Simulation summary

Br2InRe3Se4 (C2/m) was studied in r2SCAN+rVV10, where its net magnetic moment μ equals 0.00 μB/atom. CdMgS2 (Pmc21) was studied in r2SCAN+rVV10, where its calculated bandgap equals 2.72 eV. YAuSi (P63/mmc) was studied in r2SCAN, where its volume per atom equals 20.7 Å³ per atom. Experiment gives YAuSi (P63mc) a volume of 20.03 Å³/atom (diffraction). Within r2SCAN+rVV10, IrSSn (Pca21) is found to have a volume per atom of 18.6 Å³ per atom. AlBBaO4 (Cm) was studied in r2SCAN, where its volume per atom equals 13.5 Å³ per atom. Within r2SCAN+U, F2MnO5Ta2 (C2/c) is found to have a volume per atom of 12.4 Å³ per atom. Within r2SCAN, AsEuFZn (P4/nmm) is found to have a bulk modulus of 62 GPa. Br6Ca2Th (P21/m) was studied in r2SCAN+rVV10, where its volume per atom equals 31.9 Å³ per atom.